Task: estimate the optPBE-vdW result for lithium azide (space group I4/mcm, tetragonal).
Answer: electron band mass 1.07 m₀

Task: estimate the vdW-DF3-opt2 result for BaAsSi (space group P-6m2).
Answer: DOS near EF (about ±0.2 eV) 0.486 states/eV per atom and avg. Fermi velocity vF 6.358 10⁵ m/s

Task: estimate the DFT-HSE06 result for L12 MnNi3 (space group Pm-3m, cubic) (+1% uniaxial strain parallel to [110]) (remark: without LO-TO splitting).
Answer: highest Γ-point phonon frequency 290 1/cm

Q: What does DFT-HSE06 give for Ca4MgAg (space group P4/mmm, tetragonal) (remark: doubtful: it includes the strain energy of another functional's geometry)?
A: The formation energy from the elements is -0.10 eV atom⁻¹.

Task: estimate the TASK result for cadmium cyanamide (space group R-3m, rhombohedral) (biaxial ε∥ = -1.5%, (11-20) plane).
Answer: calculated band gap 3.44 eV

Task: estimate the MACE-MPA-0 (machine-learned potential) result for Sr3ZnO (space group Pm-3m, cubic).
Answer: lowest Γ-point phonon frequency excluding acoustic modes (imaginary reported as negative) 54.04 1/cm

Q: What does HSE06+D3(BJ) give for orthorhombic silicon diselenide (space group Ibam, orthorhombic) (under 2 GPa pressure)?
A: The calculated smallest valence-to-conduction band gap at the same k-point is 2.731 eV.

Q: What does HISS give for Zr2AgAuZn2 (space group P-6m2, hexagonal)?
A: The volume per atom is 17.8 Å³/atom.

Q: What does PBE0 give for ordered Sr2ZnSb0.5As0.5Bi (space group Cm, monoclinic) (remark: doubtful: the cell and its end members may not have kept one structure)?
A: The E_mix (ref. Sr2ZnAsBi and Sr2ZnSbBi, both Cmc21) is 5.790 meV atom⁻¹.

Q: What does RS-DDH give for BaSrB2S5 (space group P1, triclinic)?
A: The calculated band gap is 4.33 eV.

Task: estimate the DFT-HSE06 result for HfTiMnPt (space group P4mm, tetragonal).
Answer: formation energy from the elements -0.36 eV atom⁻¹

Q: What does DFT-PBEsol give for Nb2MoPt (space group Fm-3m, cubic)?
A: The K0 is 237 GPa.

Q: What does PBE0 give for ordered Sr2Zn0.5Cd0.5Bi2 (space group Cm, monoclinic)?
A: The volume per atom is 34.9 Å³/atom.

Task: estimate the DFT-PBEsol result for SrCaCuGa (space group R3m, rhombohedral).
Answer: volume per atom 29.5 Å³/atom

Q: What does SOGGA give for Mg3BeSe4 (space group P-43m)?
A: The K0 is 55 GPa.

Task: estimate the DFT-HSE06 result for CaCoPH (space group R-3m, rhombohedral).
Answer: DOS near EF (about ±0.2 eV) 0.467 states/eV per atom

Q: What does DFT-PBEsol give for In2SiBi2 (space group C2/m, monoclinic) (remark: doubtful)?
A: The DOS near EF (about ±0.2 eV) is 0.512 states/eV per atom.

Q: What does DFT-PBEsol give for MgSc2SeSTe2 (space group P1, triclinic)?
A: The calculated band gap is 1.39 eV.

Task: estimate the WC result for ordered AlP0.25As0.75 (space group Amm2, orthorhombic).
Answer: hole effective mass mh* harmonically averaged over directions 0.254 m₀

Task: estimate the RS-DDH result for Li2SnS3 (space group Imm2, orthorhombic).
Answer: calculated smallest valence-to-conduction band gap at the same k-point 3.158 eV
In the lab, Li2SnS3 (monoclinic, C2/c) shows a band gap of 2.38 eV.

Task: estimate the DFT (LDA) result for Cs2LiYI6 (space group Fm-3m, cubic).
Answer: calculated band gap 2.76 eV

Q: What does DFT-r2SCAN give for LiCa2La3Co3Cu3 (space group C2, monoclinic)?
A: The avg. distance from Ca to its 7 NNs is 2.997 Å and the avg. distance from Li to its 7 NNs is 2.942 Å.

Q: What does DFT-PBEsol give for La4Pd3O8 (space group I4/mmm)?
A: The lowest Γ-point phonon frequency excluding acoustic modes (imaginary reported as negative) is 21.74 1/cm.

Task: estimate the MS1 result for La2AgIn3 (space group P3m1, trigonal).
Answer: volume per atom 27.4 Å³/atom

Task: estimate the r²SCAN+rVV10 result for In2GaF5 (space group I4mm) (-1% uniaxial strain along [110]) (remark: without LO-TO splitting).
Answer: highest Γ-point phonon frequency 588 1/cm

Task: estimate the PET-MAD-S 1.6 (machine-learned potential) result for BaInN (space group P4/nmm, tetragonal).
Answer: isotropic shear modulus μ (Hill approximation) 25.30 GPa, Hill-averaged Young's modulus 65.31 GPa, C11 73.96 GPa, C12 37.41 GPa, C13 30.66 GPa and C33 133.9 GPa

Task: estimate the r²SCAN+rVV10 result for ordered Mo0.5W0.5SeTe (space group P3m1, trigonal).
Answer: volume per atom 23.1 Å³/atom

Task: estimate the DFT-PBEsol result for half-Heusler YNiSb (remark: doubtful).
Answer: orientationally averaged electronic relative permittivity εr,∞ 18.28, average κL at 300 K 9.560 W/m·K, directionally averaged lattice thermal conductivity at 300 K without isotope scattering 9.820 W/m·K and zero-frequency electronic refractive index (directional average) 4.275
Experimentally, it has a thermal conductivity of 2.3 W/(m K) (300 K, lattice part).

Q: What does DFT-r2SCAN give for Hf2PdSi2 (space group Immm) (at 4.5 GPa)?
A: The volume per atom is 16.1 Å³/atom.

Task: estimate the PET-MAD-S 1.6 (machine-learned potential) result for Cu2SnTe3 (space group Imm2) (-0.8% biaxial strain in the (001) plane).
Answer: lowest Γ-point phonon frequency excluding acoustic modes (imaginary reported as negative) 47.00 1/cm

Task: estimate the DFT-r2SCAN result for NiAu2Zn (space group I-4m2, tetragonal).
Answer: bulk resistivity at room temperature 6.0 μΩ-cm

Task: estimate the DFT-PBEsol result for ordered AlP0.75As0.25 (space group P-4m2, tetragonal) (+1.6% uniaxial strain parallel to [100]).
Answer: lowest Γ-point phonon frequency excluding acoustic modes (imaginary reported as negative) 92.70 1/cm, average κL at 300 K 40.99 W/m·K, κph(300 K) perpendicular to the c axis 46.82 W/m·K, lattice contribution to the c-axis thermal conductivity at 300 K 29.35 W/m·K and directionally averaged lattice thermal conductivity at 300 K without isotope scattering 40.99 W/m·K